First-principles data

arsenic (As) (Pm-3m, #221) by r2SCAN meta-GGA → bulk modulus B 84 GPa [experimental value: As (R-3m): bulk modulus = 63.1 GPa (298 K)]
AlCoNiCu (Pmmm) by HSE06 hybrid DFT (remark: doubtful) → bulk modulus B 141 GPa
LiZrRhSn (F-43m, #216) by GGA-PBEsol → bulk modulus B 137 GPa
manganese silicide (MnSi) (Pm-3m, #221) by r2SCAN meta-GGA → bulk modulus B 254 GPa [experimental value: MnSi (P213): bulk modulus = 167 GPa (X-ray diffraction in a diamond anvil cell)]
RhCo2Pt2Al5 (P4/mmm, #123) by MACE-MPA-0 (machine-learned potential) → bulk modulus B 201 GPa
ScTiHfN (P-3m1, #164) by PET-MAD-S 1.6 (machine-learned potential) → bulk modulus B 124 GPa
HgInPS (R3m, #160), at the lattice parameters of HgInPSe by r2SCAN meta-GGA → bulk modulus B 47 GPa
Zr4C (Pm-3m, #221) by PET-OMat-S (machine-learned potential) → bulk modulus B 118 GPa